Fe3As in P63/mmc, (10-10) surface, 13.0 Å film; r2SCAN meta-GGA; total magnetic moment per atom: 2.0 μB per atom
BaCuMnSe3 (110) surface in Cmcm, slab thickness = 11.4 Å; HSE06 hybrid DFT; WF: 4.5 eV
MgSc2Hf in P4/mmm, (110) surface, 11.3 Å film; MGGAC; calculated energy band gap: 0.0 eV
Hf2N2Se (100) surface in Immm, slab thickness = 5.3 Å; SevenNet-l3i5 (machine-learned potential); surface energy γ: 1.5 J m-2
BaPb2S3 in P-3m1, neutral Pb vacancy, supercell size: 24 atoms; r2SCAN meta-GGA; mean radial displacement of the defect's first coordination shell (positive outward): 0.275 Å; displacement d_max of the most displaced host atom: 0.359 Å
Fe3Ga2 (11-20) surface in R-3m, slab thickness = 4.0 Å; GGA-PBEsol; average DOS within approximately ±0.2 eV of the Fermi level: 0.899 states/eV per atom; spin polarization P close to the Fermi level: -43.20 %; largest atomic spin magnetic moment: 2.570 Bohr magnetons
Sr3Ag2Zn2P4 in P-3m1, Sb substituting for P (3-fold site), 1 in 12; r2SCAN meta-GGA; energy of substitution: 0.7 eV
zincblende InAs, Cl-for-As substitution, sublattice concentration 1/16; HSE06 hybrid DFT; calculated HOMO-LUMO energy gap ΔEHL: 0.000 eV
TiNi4Al5 in P4/mmm; r2SCAN meta-GGA; cell volume per atom: 13 Å3/atom
Fe2Rh2Pt5 (001) surface in Fmmm, slab thickness = 11.5 Å; r2SCAN meta-GGA; WF: 5.2 eV
Tl2PdHgCl6 in C2/m, (010) surface, 10.2 Å film; HSE06 hybrid DFT; valence band maximum below the vacuum level: 7.3 eV
Ba2Sr2Ca3 in P-1; r2SCAN+SOC (remark: doubtful: it includes the strain energy of another functional's geometry); enthalpy of formation: 0.0 eV per atom
CaCu4In in F-43m; DFT-LDA; average DOS within approximately ±0.4 eV of the Fermi level: 0.421 states/eV per atom
MnSn (10-11) surface in P6/mmm, slab thickness = 4.2 Å; GGA-PBEsol; total magnetic moment per atom: 1.5 μB per atom
Np2Se5 (001) surface in P42/nmc, slab thickness = 15.5 Å; r2SCAN meta-GGA; calculated energy band gap: 0.0 eV
SrMg2Y in P4/mmm, neutral Y antisite on the Sr site, supercell size: 32 atoms; BEEF-vdW; average DOS within approximately ±0.4 eV of the Fermi level: 0.993 states/eV per atom
Ga3Al2P4Sb (010) surface in Imm2, slab thickness = 5.9 Å; HSE06 hybrid DFT; WF: 5.0 eV
ZrPt3Se5Te3 in P3m1, neutral Se vacancy (site 3 of 5), 36-atom cell, from the pure elements; LAK (remark: doubtful: it includes the strain energy of another functional's geometry); ΔEf: 1.2 eV
FeNi4Al3 in Cmmm; PBEsol+DMFT (remark: not the ground state); max. long-lived d moment (PM state): 2.338 Bohr magnetons; largest unscreened (instantaneous) d-shell local moment: 2.588 Bohr magnetons
Hf4GePN2 (11-20) surface in P-6m2, slab thickness = 4.9 Å; GGA-PBEsol; WF: 3.6 eV
Li2TlAsI6 in R-3, (11-20) surface, 10.8 Å film; PET-MAD-S 1.6 (machine-learned potential); surface energy γ: 0.1 J m-2
Ca2RuH6 in Fm-3m; HSE06 hybrid DFT; unit-cell parameter a: 7.185 Å; theoretical density: 3.354 g/cm3; mean distance to the closest neighbouring atom: 1.889 Å; minimum nearest-neighbour distance: 1.703 Å [experiment: a = 7.24 Å (fluorite-type metal lattice, X-ray powder diffraction), density 3.32 g/cm³ (fluorite-type metal lattice)]
ordered CdS0.875Se0.125 in Pmm2, neutral S vacancy (site 1 of 5), 32-atom supercell, referenced to the pure elements; HSE06 hybrid DFT (remark: doubtful: it includes the strain energy of another functional's geometry); ΔEf: 3.3 eV
Ba2LaFeO6 in Fm-3m; WC (remark: not the ground state); largest atomic spin magnetic moment: 2.385 Bohr magnetons
Ba3As2P in P-62m, neutral P vacancy, 36-atom supercell, referenced to the pure elements; GGA-PBEsol; ΔEf: 1.9 eV
WRu6Al5 (010) surface in Cmmm, slab thickness = 19.0 Å; MGGAC; average DOS within approximately ±0.2 eV of the Fermi level: 0.478 states/eV per atom
PdNiGe2 (010) surface in P21/m, slab thickness = 3.5 Å; HSE06 hybrid DFT; calculated energy band gap: 0.0 eV
Sc8C3N in R-3m, neutral Sc vacancy (next to 2 C and 1 N), 24-atom cell, from the pure elements; GGA-PBEsol; ΔEf: 4.0 eV
CaAu2Al (11-20) surface in R-3m, slab thickness = 6.7 Å; SG4; calculated energy band gap: 0.0 eV
hexagonal GaS, Ni-for-S substitution, sublattice concentration 1/16; DD-RSH-CAM; calculated largest Eg near the Fermi energy: 2.043 eV; calculated HOMO-LUMO energy gap ΔEHL: 2.043 eV [experiment: undoped GaS (beta polytype, hexagonal, P63/mmc): band gap 2.59 eV (77 K)]
ordered Hf0.6Zr0.4N in Cm, neutral Hf antisite on the Zr site (site 1 of 2), 30-atom supercell, referenced to the pure elements; PET-MAD-S 1.6 (machine-learned potential); ΔEf: -0.2 eV
RhIn2 in Fm-3m, (110) surface, 11.1 Å film; mBEEF; calculated energy band gap: 0.0 eV